First-principles data

CuCo₄GaS₈ in F4̄3m, No. 216
functional: r²SCAN
hydrostatic bulk modulus: 120 GPa

calcite-type AlBO3 in R-3c
functional: r²SCAN
hydrostatic bulk modulus: 221 GPa
experiment: bulk modulus = 207.2 GPa (synchrotron powder XRD in a diamond anvil cell at room temperature)

B₆As in R3̄m, No. 166
functional: r²SCAN
hydrostatic bulk modulus: 190 GPa
experiment: bulk modulus = 150 GPa (powder, 300 K, synchrotron X-ray diffraction in a diamond anvil cell)

Ni₃In₂Te₂ in R3̄m, No. 166
functional: r²SCAN
hydrostatic bulk modulus: 67.4 GPa